When BiTeI (No. 156) is calculated with revPBE+D3, the calculated direct band gap is 1.15 eV. In experiments on BiTeI (P-3m1), the band gap is 0.38 eV. We ran BLYP on LaCuOTe (P4/nmm) and found that its cell parameter a is 4.257 Å and its length of lattice vector c is 9.770 Å. When it is measured, a = 4.178 Å (single crystal, 153 K, single-crystal X-ray diffraction). We ran vdW-DF3-opt2 on pyrochlore La2Hf2O7 (Fd-3m) and found that its average volume per atom is 14 Å3/atom. When h-TbInO₃ is calculated with revPBE, the average volume per atom is 15 Å3/atom. As measured, it has a volume of 14.14 Å³/atom (273 K, diffraction).